First-principles data

We ran hybrid DFT (HSE06) on monoclinic ordered CsInTe0.5S1.5 [C2/c] and found that its calculated band gap is 2.93 eV.

When monoclinic CdIn2GeN4 [Pc] is calculated with DD-r²SCANH with spin-orbit coupling, the calculated band gap is 1.23 eV.

We ran DD-RSH-CAM on monoclinic LiVO3 [P21/c] and found that its calculated band gap is 6.57 eV. Measurements on LiVO3 (C2/c) find a band gap of 3.1 eV (powder, 295 K, diffuse reflectance).

When hexagonal Hf2Zr3C3 [P63/mmc] is calculated with DFT (r2SCAN), the calculated band gap is 0.00 eV.

When orthorhombic Ge2As2S7 [Fdd2] is calculated with DFT (r2SCAN), the calculated band gap is 2.72 eV.

We ran hybrid DFT (HSE06) on rhombohedral KBiSe2 [R-3m] and found that its calculated band gap is 1.75 eV. Experiment gives KBiSe2 (R-3m) a band gap of 1.09 eV (powder, diffuse reflectance).

We ran G0W0 with spin-orbit coupling on cubic CsAlTiO4 [F-43m] and found that its calculated band gap is 6.94 eV.

We ran hybrid DFT (HSE06) on tetragonal LiBiS2 [I41/amd] and found that its calculated band gap is 1.13 eV.

We ran r²SCANh on monoclinic SrCN2 [C2/m] and found that its calculated band gap is 4.76 eV.

When hexagonal Al3BC [P63/mmc] is calculated with hybrid DFT (HSE06), the calculated band gap is 0.99 eV.

We ran DFT (r2SCAN) on orthorhombic LuBiCl6 [Amm2] and found that its calculated band gap is 3.60 eV.

We ran hybrid DFT (HSE06) on monoclinic GaAl2Sb3 [Cc] and found that its calculated band gap is 1.58 eV.

We ran DFT (r2SCAN) on Al2SiO5 [Pnnm] and found that its calculated band gap is 5.68 eV. When it is measured, the band gap is 9.2 eV (andalusite, 300 K, normal-incidence specular reflectance).

When tetragonal ZnBi2 [P41212] is calculated with hybrid DFT (HSE06) (remark: without spin-orbit coupling), the calculated band gap is 0.52 eV.

When trigonal YSi3O2 [P-3m1] is calculated with hybrid DFT (HSE06), the calculated band gap is 1.28 eV.

When tetragonal AgCuGa2Se4 [I-4] is calculated with DD-r²SCANH with spin-orbit coupling, the calculated band gap is 1.24 eV.